Computed values

When CaMg2P2 (space group No. 164) is calculated with DFT (r2SCAN), the shear modulus of elasticity is 45.8 GPa and the elastic modulus (E) is 110 GPa.
When Cs2Ag2TiS4 (space group No. 132) is calculated with r²SCAN+rVV10, the shear modulus of elasticity is 16.1 GPa and the elastic modulus (E) is 41 GPa.
We ran DFT (r2SCAN) on ZrTaNi2Si2 (space group No. 189) and found that its shear modulus of elasticity is 109 GPa and its elastic modulus (E) is 276 GPa.
We ran DFT (r2SCAN) on titanium (Ti) (space group No. 191) and found that its shear modulus of elasticity is 70.5 GPa and its elastic modulus (E) is 177 GPa. As measured, it has a shear modulus of 60 GPa (polycrystal, resonant ultrasound) and a Young's modulus of 152 GPa (polycrystal, resonant ultrasound).
We ran DFT (r2SCAN) on RuOsB2 (space group No. 44) and found that its shear modulus of elasticity is 201 GPa and its elastic modulus (E) is 507 GPa.
We ran DFT (r2SCAN) on Ta4VAs3P2 (space group No. 194) and found that its shear modulus of elasticity is 116 GPa and its elastic modulus (E) is 285 GPa.
When TlAuS2 (space group No. 15) is calculated with r²SCAN+rVV10, the shear modulus of elasticity is 8 GPa and the elastic modulus (E) is 23 GPa.
When CrP2 (space group Cmc21) (no spin) is calculated with DFT-PBE, the shear modulus of elasticity is 134 GPa and the elastic modulus (E) is 316 GPa.
When La2Os2Zn (space group No. 71) is calculated with DFT (r2SCAN), the shear modulus of elasticity is 25 GPa and the elastic modulus (E) is 70 GPa.
We ran r²SCAN+U on ferric oxyhydroxide (FeO(OH)) (space group No. 31) and found that its shear modulus of elasticity is 95 GPa and its elastic modulus (E) is 237 GPa.
When B2 YIn (space group Pm-3m) is calculated with DFT (r2SCAN), the shear modulus of elasticity is 23 GPa and the elastic modulus (E) is 62 GPa.
When LaAuAl3 (space group No. 107) is calculated with DFT (r2SCAN), the shear modulus of elasticity is 53.7 GPa and the elastic modulus (E) is 135 GPa.
When RbNi3AlO8 (space group No. 166) is calculated with r²SCAN+rVV10, the shear modulus of elasticity is 38 GPa and the elastic modulus (E) is 95 GPa.
When Fe3Se5S (space group No. 31) is calculated with DFT (r2SCAN), the shear modulus of elasticity is 106 GPa and the elastic modulus (E) is 249 GPa.
When barium sulfite (BaSO3) (space group No. 11) is calculated with r²SCAN+rVV10, the shear modulus of elasticity is 31 GPa and the elastic modulus (E) is 78 GPa.
We ran r²SCAN+rVV10 on Na2Sb2(C2O4)F6 (space group C2/c) and found that its shear modulus of elasticity is 17 GPa and its elastic modulus (E) is 44 GPa.
When RaBaPb (space group No. 62) is calculated with r²SCAN+rVV10, the shear modulus of elasticity is 11.7 GPa and the elastic modulus (E) is 29.6 GPa.
We ran DFT (r2SCAN) on NaAu3 (space group No. 156) and found that its shear modulus of elasticity is 30 GPa and its elastic modulus (E) is 80 GPa.
We ran r²SCAN+rVV10 on PbCu2O2 (space group C2/c) and found that its shear modulus of elasticity is 20 GPa and its elastic modulus (E) is 55 GPa.
When Pr2FeCrO6 (space group No. 14) is calculated with DFT (r2SCAN), the shear modulus of elasticity is 87 GPa and the elastic modulus (E) is 225 GPa.
When Ta4ReRu3 (space group No. 166) is calculated with DFT-PBE, the shear modulus of elasticity is 75.7 GPa and the elastic modulus (E) is 207 GPa.
We ran DFT (r2SCAN) on SnSb2 (space group No. 164) and found that its shear modulus of elasticity is 28 GPa and its elastic modulus (E) is 72 GPa.
We ran DFT (r2SCAN) on beta-niobium oxynitride and found that its shear modulus of elasticity is 124 GPa and its elastic modulus (E) is 321 GPa.
We ran r²SCAN+U on Ba2ScUO6 (space group No. 225) and found that its shear modulus of elasticity is 75 GPa and its elastic modulus (E) is 191 GPa.
We ran DFT (r2SCAN) on gallium tantalate (GaTaO4) (space group No. 88) and found that its shear modulus of elasticity is 90 GPa and its elastic modulus (E) is 242 GPa.
When Zr2MnIrSi2 (space group No. 31) is calculated with DFT (r2SCAN), the shear modulus of elasticity is 98.1 GPa and the elastic modulus (E) is 247 GPa.
We ran r²SCAN+rVV10 on Bi2C40(CO3)3 (space group No. 150) and found that its shear modulus of elasticity is 85 GPa and its elastic modulus (E) is 207 GPa.
We ran DFT (r2SCAN) on LiMgAlF6 (space group No. 163) and found that its shear modulus of elasticity is 59.8 GPa and its elastic modulus (E) is 148 GPa.
When LiLu3Au2In3 (space group No. 189) is calculated with DFT (r2SCAN), the shear modulus of elasticity is 38 GPa and the elastic modulus (E) is 98 GPa.
When ZrPd2Si2 (space group No. 139) (non-spin-polarized) is calculated with DFT-PBE, the shear modulus of elasticity is 56 GPa and the elastic modulus (E) is 151 GPa.
We ran DFT (r2SCAN) on La3Ta2N6 (space group No. 139) and found that its shear modulus of elasticity is 90 GPa and its elastic modulus (E) is 230 GPa.
We ran DFT (r2SCAN) on K2NaTlF6 (space group Fm-3m) and found that its shear modulus of elasticity is 21 GPa and its elastic modulus (E) is 54 GPa.